Simulation summary

At the PBEsol level, molybdenum diphosphide(100) surface (space group No. 12) (film 14.7 angstroms in thickness) shows a work function Φ of 4.6 eV.
According to PBEsol, PdNiSi2(100) surface (space group No. 31) (film 5.1 angstroms in thickness) has a work function Φ of 4.6 eV.
In experiments on Ga (phase not stated), the work function is 4.2 eV (polycrystal or average over low-index faces). According to PBEsol, gallium(0001) surface (space group No. 166) (film 12.3 angstroms in thickness) has a work function Φ of 4.5 eV.
At the PBE level, L10 AuAg(110) surface (film 10.3 angstroms in thickness) shows a work function Φ of 4.6 eV.
According to PBEsol, the (100) surface of AgCuIn4 (space group I422) (6.8 Å film) has a work function Φ of 4.2 eV.
At the PBEsol level, Ni3Ge2(11-20) surface (space group No. 187) (film 7.7 angstroms in thickness) shows a work function Φ of 4.9 eV.
According to PBEsol, ordered Ta0.5Nb0.5(010) surface (space group No. 65) (film 18.6 angstroms in thickness) has a work function Φ of 4.7 eV.
According to PBEsol, the (110) surface of antifluorite Mg2Sn (space group Fm-3m) (11.9 Å film) has a work function Φ of 3.9 eV.
As measured, Te (P3121) has a work function of 4.73 eV (thermal work function). According to PBE, trigonal tellurium(10-11) surface (space group No. 154) (film 14.8 angstroms in thickness) has a work function Φ of 4.4 eV.
At the PBEsol level, BaPtSi3(100) surface (space group No. 107) (film 4.4 angstroms in thickness) shows a work function Φ of 3.6 eV.
At the PBEsol level, HfTaC2(110) surface (space group No. 123) (film 11.3 angstroms in thickness) shows a work function Φ of 3.5 eV.
Experiment gives Ti (P63/mmc) a work function of 4.16 eV (mean of literature values). At the PBEsol level, omega-phase titanium(11-20) surface (film 6.8 angstroms in thickness) shows a work function Φ of 4.5 eV.
According to PBE, the (001) surface of IrO2 (space group P42/mnm) (7.9 Å film) has a work function Φ of 4.9 eV.
According to PBE, ordered Sn0.5Si0.5(100) surface (space group No. 119) (film 16.1 angstroms in thickness) has a work function Φ of 4.1 eV.
According to LDA, a freestanding sheet of SnCuO2 (space group No. 99) (number of layers: 2) (remark: doubtful) has a work function Φ of 5.1 eV.
At the PW91+SOC level, SnSi2(110) surface (space group No. 139) (film 11.8 angstroms in thickness) shows a work function Φ of 4.2 eV.
At the LDA level, RuCuAl4(100) surface (space group No. 97) (film 9.0 angstroms in thickness) shows a work function Φ of 4.3 eV.
As measured, VSe2 (P-3m1) has a work function of 5 eV (film, 1 layer, 300 K, synchrotron photoemission). At the LDA level, a freestanding sheet of vanadium diselenide (space group No. 164) (number of layers: 2) (remark: not the ground state; doubtful) shows a work function Φ of 5.3 eV.
At the PBE level, FeSi-type osmium monosilicide(001) surface (space group No. 198) (film 12.0 angstroms in thickness) shows a work function Φ of 4.9 eV.
According to rev-vdW-DF2, niobium arsenide(100) surface (space group No. 109) (film 6.9 angstroms in thickness) has a work function Φ of 4.8 eV.
At the LDA level, a freestanding sheet of NbWS4 shows a work function Φ of 6.1 eV.
In the lab, CrSi (P213) shows a work function of 3.47 eV (298 K). At the r2SCAN level, the (001) surface of CrSi (space group P213) (11.4 Å film) (remark: doubtful) shows a work function Φ of 4.4 eV.
At the PBE level, the (001) surface of B20 MnSi (space group P213) (4.5 Å film) shows a work function Φ of 4.4 eV.
When TiO (phase not stated) is measured, the work function is 4.7 eV (photoemission spectroscopy). At the LDA level, epsilon-titanium monoxide(10-10) surface (film 11.6 angstroms in thickness) shows a work function Φ of 3.6 eV.
According to r2SCAN, TiCu2Al(110) surface (space group No. 99) (film 4.1 angstroms in thickness) has a work function Φ of 4.3 eV.
According to PBE, the (010) surface of TiCoSi (space group Pnma) (7.3 Å film) has a work function Φ of 4.5 eV.
In experiments on NbSe2 (P63/mmc), the work function is 5.9 eV. At the PBE+D3(BJ) level, a sheet of NbSe2 (space group P63/mmc) (3 layers) shows a work function Φ of 5.6 eV.
According to PBEsol, Ta2NbC3(001) surface (space group No. 139) (film 20.2 angstroms in thickness) has a work function Φ of 3.9 eV.
At the PBEsol level, AlCu(11-20) surface (space group No. 166) (film 5.5 angstroms in thickness) shows a work function Φ of 4.1 eV.
According to PBEsol, the (010) surface of NbWO4 (space group Cmmm) (7.0 Å film) has a work function Φ of 5.2 eV.
When Pt2Si (I4/mmm) is measured, the work function is 5.6 eV. According to PBEsol, tetragonal diplatinum silicide(100) surface (film 3.9 angstroms in thickness) has a work function Φ of 5.5 eV.
According to r2SCAN, a (10-10)-cut slab of ruthenium (thickness ~12 Å, Fe replacing the outermost Ru atoms) has a work function Φ of 4.8 eV.